First-principles data

## PdPt3Si4 [#6]
r2SCAN+rVV10 results
mean density of states in a window of roughly ±0.2 eV centred on E_F: 0.228 states/eV per atom

## CrTe2 [Pa-3], spins alternating (001) planes
DFT-PBEsol results
mean density of states in a window of roughly ±0.4 eV centred on E_F: 0.629 states/eV per atom
maximum atom-resolved spin moment: 2.395 μ_B
E − E(FM start): 47.54 meV per Cr atom

## AlCo8Ta3 [#12]
PET-OMat-S (machine-learned potential) results
modulus of rigidity (Hill average): 104.7 GPa
Young's modulus (Voigt–Reuss–Hill average): 270.8 GPa
Poisson's ratio (Hill): 0.293
longitudinal wave velocity of the polycrystalline aggregate: 5.531 km s⁻¹
transverse sound velocity v_t of the polycrystalline aggregate: 2.992 km s⁻¹
Debye temperature derived from elastic moduli: 430.4 K

## CdMg2O4Sn [#107]
DFT-PBEsol results
mass per unit volume: 5.635 g/cm3
mean NN distance: 2.175 Å
a-axis length: 3.131 Å
unit-cell parameter c: 20.66 Å
average Cd-site bond length (4 nearest neighbors): 2.257 Å

## SbAsN2, sheet, +2.25% biaxial strain in its plane
revPBE results
electron affinity: 2.96 eV

## wurtzite CdO
PBE+D3(BJ) results
volume: 16.4 Å3/atom
experiment: CdO (Fm-3m): volume = 12.94 Å³/atom (diffraction)

## AlGaN4Sc2 [#123]
PBE+SOC results
remark: doubtful: the gap is so narrow that the bands may be crossed or inverted
theoretical direct gap E_g,dir: 0.701 eV

## S [P3121]
DFT-PBE results
CBM effective mass: 1.40 m_0